Computed values

Compound, Symmetry, System, Theory, Remark, E_f [eV/atom], expt.
CdCl2, R-3m, "sheet, 1 monolayer", PBEsol+D3, -, -1.19, -
CsCl-type IrGa, Pm-3m, -, r²SCAN, doubtful: it includes the strain energy of another functional's geometry, -0.44, "formation enthalpy -86.6 kJ/mol (give or take 0.019, by direct synthesis calorimetry)"
BaSO3, P21/m, -, GGA-PBEsol, -, -2.32, "formation enthalpy -282.5 kcal/mol, or -2.45 eV/atom (298 K)"
In2Ga2S3Te, Cm, "sheet, 1 layer", LDA, doubtful: it includes the strain energy of another functional's geometry, -0.53, -
Li2AgSb, Cmcm, -, GGA-PBE, -, -0.42, -
Ba2ZrSnO6, Fm-3m, -, GGA-PBE, -, -2.79, -
Co3RuSi8, Pm-3m, -, GGA-PBEsol, doubtful: it includes the strain energy of another functional's geometry, -0.50, -
Si5Ge3Sn2, Imm2, -, r²SCAN, doubtful: it includes the strain energy of another functional's geometry, 0.10, -
MoFeAl6, C2/m, -, GGA-PBEsol, -, -0.21, -
KTlAg6Se4, Cm, -, GGA-PBEsol, doubtful: it includes the strain energy of another functional's geometry, -0.26, -
B8P3N5, Cm, -, GGA-PBEsol, -, -0.54, -
HfZrSSe3, Pm, "sheet, 1 layer", PBE+D3(BJ), -, -1.32, -
SnGe4STe4, Cm, -, LDA, doubtful: it includes the strain energy of another functional's geometry, -0.14, -
WCrN2, P3m1, -, WC, doubtful: it includes the strain energy of another functional's geometry, -0.50, -
Li3Al2, R-3m, -, PET-OMAD-S (machine-learned potential), -, -0.18, -
BaGa5, P6/mmm, -, r²SCAN, -, -0.29, -
MoW3S8, -, sheet, GGA-PBE, -, -0.86, -
Nb2WVO8, P2/m, -, GGA-PBEsol, doubtful: it includes the strain energy of another functional's geometry, -2.34, -
LiCrPBr, P3m1, -, SevenNet-l3i5 (machine-learned potential), -, -0.62, -
TaNb3S8, -, sheet, LDA, doubtful: it includes the strain energy of another functional's geometry, -1.16, -
NbWTe2S2, -, sheet, GGA-PBE, doubtful: it includes the strain energy of another functional's geometry, -0.59, -
Ce2NiSi3, P-6m2, -, MACE-MPA-0 (machine-learned potential), -, -0.73, -
Cs2Se3, Cmc21, -, r²SCAN, doubtful: it includes the strain energy of another functional's geometry, -1.00, -
W4MoS10, Cm, -, MACE-MPA-0+D3(BJ) (machine-learned potential), -, -0.97, -
rhombohedral LaAlO3, R-3c, -, LDA, -, -3.66, "formation enthalpy -1801.6 kJ/mol, or -3.7345 eV/atom (perovskite, 298 K)"
Ga2AlSbAs2, C2, -, MACE-MPA-0 (machine-learned potential), -, -0.30, -
CdZnTe2, I-42d, -, PW91, doubtful: it includes the strain energy of another functional's geometry, -0.45, -
L12 LaPb3, Pm-3m, -, WC, doubtful: it includes the strain energy of another functional's geometry, -0.49, "formation enthalpy -229 kJ/mol, or -0.594 eV per atom (give or take 0.022, at 300 K, by direct isoperibol calorimetry)"
Co2AgCu, P4mm, -, MACE-MPA-0 (machine-learned potential), -, 0.19, -
NbWS2Se2, Pm, -, GGA-PBEsol, doubtful: it includes the strain energy of another functional's geometry, -0.88, -
CdInAlO4, R3m, -, RPBE, doubtful: it includes the strain energy of another functional's geometry, -1.71, -
NiPdGe2, Pmn21, -, LDA, doubtful: it includes the strain energy of another functional's geometry, -0.37, -